With HSE06, we obtain for a (100) film of WCo3 (about 8 Å thick ({0001} on the underlying hexagonal axes), with Cu for the outermost Co) a calculated E$_{gap}$ of 0.0 eV. With HSE06, we obtain for a (001) film of Ta$_2$W (thickness t ≈ 10 Å) a calculated E$_{gap}$ of 0.0 eV. With HSE06, we obtain for a (101) film of V$_5$W$_4$Ru (approx. thickness: 9 Å, orientation: {510} (parent cubic basis), substitution: Ta for outermost V) a calculated E$_{gap}$ of 0.0 eV. Calculations on MoNCl$_3$ (molybdenum nitride trichloride) (P-1) with r2SCAN+rVV10 yield a calculated E$_{gap}$ of 1.9 eV. With PBEsol, we obtain for the (110) surface of ordered InTe$_{0.5}$S$_{0.5}$ (Pmn2$_1$) (slab thickness = 6.3 Å) (remark: doubtful) a calculated E$_{gap}$ of 1.4 eV. Calculations on the (100) surface of Ba4SbTe2Br (I4/mmm) (3.4 Å film) with GW (G0W0@r2SCAN) yield a calculated E$_{gap}$ of 2.8 eV. With HSE06, we obtain for the (110) surface of Sr$_2$AuSb (Fm-3m) (slab thickness = 8.2 Å) a calculated E$_{gap}$ of 0.3 eV. With HSE06, we obtain for a (110) film of Nb$_4$Mo (approx. thickness: 10 Å, orientation: {310} (parent cubic basis), substitution: W for outermost Nb) a calculated E$_{gap}$ of 0.0 eV. Calculations on the (001) surface of LiGaSi2O6 (C2/c) (7.4 Å film) with r2SCAN+D4 yield a calculated E$_{gap}$ of 2.9 eV. As measured, NaSbS2 (monoclinic, C2/c) has a band gap of 1.73 eV (powder, 300 K, UV-Vis diffuse reflectance). Calculations on NaSbS$_2$ (sodium antimony disulfide) (C2/m) with CAM-B3LYP yield a calculated E$_{gap}$ of 4.1 eV. Calculations on ScTiPt (P-62m) with HSE06 yield a calculated E$_{gap}$ of 0.0 eV. With r2SCAN, we obtain for YSc$_2$GaC (P4/mmm) a calculated E$_{gap}$ of 0.0 eV. Calculations on a (100) film of Ti$_7$Nb$_3$ (thickness: approx. 13 Å, indexing: ordered cell, substitution: Ta for outermost Ti) with HSE06 yield a calculated E$_{gap}$ of 0.0 eV. With HSE06, we obtain for the (100) surface of RuIr2Co (I4/mmm) (5.6 Å film) a calculated E$_{gap}$ of 0.0 eV. Calculations on CrMnAl$_2$ (P4mm) with HSE06 yield a calculated E$_{gap}$ of 0.0 eV. Calculations on BiGaSe$_3$ (P2$_1$/m) with HSE06 yield a calculated E$_{gap}$ of 1.1 eV.